When NbVO5 (space group Cm) is calculated with PBE, the electron band mass is 1.57 m_e. When ordered InAs0.125P0.125Sb0.75 (space group Imm2) (-0.75% [100] uniaxial strain) is calculated with PET-OMAD-S (machine-learned potential), the energy difference ΔE with respect to the unstrained lattice is 0.337 meV/atom and the uniaxial stress (+ tensile, − compressive) is -0.445 GPa. When Fe9Pt2Pd (space group P4/mmm) is calculated with LDA, the atomic volume is 11.9 Å^3/atom. When Sr2RuNbO6 (space group P4/mmm) is calculated with SevenNet-l3i5 (machine-learned potential), the elastic stiffness constant C44 is 52.03 GPa, the ν_VRH is 0.321, the v_L (polycrystal) is 6.592 km s⁻¹, the S-wave velocity of the polycrystalline material is 3.384 km s⁻¹ and the θ_D^el is 477.7 K. When yttrium orthoaluminate (YAlO3) (space group R32) (uniaxial strain ∥ [1-100]: +2.4%, transverse dimensions constant) is calculated with PBEsol, the energy difference ΔE with respect to the unstrained lattice is 6.190 meV/atom and the uniaxial stress (+ tensile, − compressive) is 7.129 GPa. We ran PBEsol on ordered AlSb0.25As0.75 (space group P-43m) (remark: doubtful) and found that its mean clamped-ion dielectric constant is 10.57. We ran PET-MAD-S 1.6 (machine-learned potential) on InBSH4 (space group F-43m) and found that its atomic volume is 9.9 Å^3/atom. When RuNiSi2 (space group P21) is calculated with MACE-MPA-0+D3(BJ) (machine-learned potential), the isotropic shear modulus μ (Hill approximation) is 96.38 GPa, the Hill-averaged Young's modulus is 255.1 GPa, the ν_VRH is 0.323, the v_L (polycrystal) is 6.959 km s⁻¹, the S-wave velocity of the polycrystalline material is 3.556 km s⁻¹ and the θ_D^el is 521.6 K. When unstrained BaTiO3 (P4mm) is measured, the electron mass is 6.5 m_e. When rhombohedral barium titanate ((0001)-plane biaxial strain: +3%, cell clamped out of plane) is calculated with PBEsol, the electron band mass is 2.13 m_e. We ran r²SCAN+D3(BJ) on molybdenum sulfide selenide (MoSeS) (space group P-3m1) and found that its electron band mass is 0.59 m_e. When MoVP2Br2 (space group P-6m2) is calculated with LDA+U, the average DOS within approximately ±0.2 eV of the Fermi level is 1.339 states/eV per atom. We ran PBEsol on Sc2AlP3 (space group P-6m2) and found that its atomic volume is 17.8 Å^3/atom. We ran PBEsol+D3(BJ)+SOC on CuAu-ordered Al0.5Ga0.5As (uniaxial strain ∥ [100]: +1%, transverse dimensions constant) and found that its computed E_g is 0.94 eV. We ran PBE+D3(BJ) on Al3P2Sb (space group Imm2) and found that its atomic volume is 22.9 Å^3/atom. We ran PBE on cubic double perovskite Ba2BiSbO6 (-1% [111] uniaxial strain) and found that its computed direct band gap is 2.706 eV. When a 2D sheet of ReWS2Se2 is calculated with PBE (remark: doubtful), the vacuum work function is 4.62 eV. When Nb5Mn5Si6 (space group P31m) (at 6 GPa) is calculated with r2SCAN, the average DOS within approximately ±0.4 eV of the Fermi level is 0.534 states/eV per atom, the spin polarisation of the electronic states near the Fermi level is -5.10 % and the largest local magnetic moment (spin contribution) is 3.473 μ_B. When GeO2 (P42/mnm) is measured, the band gap is 4.68 eV (rutile, 10 K, optical absorption). When rutile germanium dioxide (space group P42/mnm) is calculated with WC, the computed E_g is 1.54 eV. We ran PBE on TiTa (space group Cmmm) and found that its maximum distance from Ta to its first-shell neighbors is 2.842 Å. When a 2D sheet of nickel iodide (NiI2) is calculated with PBEsol, the magnetic moment is 0.67 μB/atom. We ran PBEsol on RbSrFe4As4 (space group C2/m) (remark: doubtful) and found that its magnetic moment is 0.17 μB/atom. Measurements on YCoGa5 (P4/mmm) at ambient pressure find a band gap of 0 eV (a metal, no gap). When YCoGa5 (space group P4/mmm) (at 6 GPa) is calculated with r2SCAN, the computed E_g is 0.00 eV. We ran rigid-ion Morse (force field) on ordered SrZr0.5Ti0.5O3 (space group Pmm2) (under 2 GPa) (remark: doubtful) and found that its atomic volume is 13.2 Å^3/atom. When CuPt-ordered GaP0.5As0.5 is calculated with r2SCAN (remark: doubtful: it includes the strain energy of another functional's geometry), the E − E(P3m1 order, 33% unlike pairs) is 0.143 meV/atom. We ran HSE06 on a sheet of SnO (on the lattice of CdO) and found that its E_vac − E_CBM is 2.92 eV. Measurements on V2AlO4 (Fd-3m) find a volume of 9.82 Å³/atom (diffraction). When cubic spinel V2AlO4 is calculated with LDA, the atomic volume is 9.3 Å^3/atom. When MgHfSi (space group P63/mmc) is calculated with PET-MAD-S 1.6 (machine-learned potential), the isotropic shear modulus μ (Hill approximation) is 63.23 GPa, the Hill-averaged Young's modulus is 157.6 GPa, the elastic stiffness constant C11 is 167.1 GPa, the elastic stiffness constant C12 is 78.46 GPa, the elastic stiffness constant C13 is 61.76 GPa and the elastic stiffness constant C33 is 195.1 GPa. We ran PBEsol on Si6GeSn5 (space group P3m1) and found that its bulk modulus is 59 GPa. We ran SevenNet-0 (machine-learned potential) on Pt3B (space group Pnma) and found that its atomic volume is 13.7 Å^3/atom. We ran PBE on Be3ZnSe4 (space group P-43m) and found that its elastic stiffness constant C44 is 54.95 GPa, its ν_VRH is 0.242, its v_L (polycrystal) is 5.358 km s⁻¹, its S-wave velocity of the polycrystalline material is 3.126 km s⁻¹ and its θ_D^el is 387.8 K. As measured, SiC (P3m1) has a volume of 10.34 Å³/atom (diffraction). When 19H-silicon carbide (space group P3m1) is calculated with MACE-MPA-0 (machine-learned potential), the atomic volume is 10.6 Å^3/atom. When ordered Ta0.5Nb0.5HfGe2 (space group Pmmm) (under biaxial strain of +2.4% in the (001) plane) is calculated with PBE, the average DOS within approximately ±0.2 eV of the Fermi level is 0.495 states/eV per atom.